Simulation summary

When CK₂SSn₂ in P3m1, #156 (shear strain of +2.25% between the [11̄00] and [0001] directions) is calculated with GGA-PBE, the density of states within about 0.2 eV of the Fermi level is 0.747 states/eV per atom, the energy relative to the unstrained cell is 0.491 meV/atom and the shear stress is 0.263 GPa. We ran rVV10 on CdCl2-type Cl₂Co in R3̄m, #166 ([112̄0] axis strained uniaxially by +0.8%) and found that its theoretical band gap is 0.51 eV. As measured, unstrained Cl2Co (R-3m) has an optical gap of 3.35 eV (single crystal, charge-transfer absorption edge).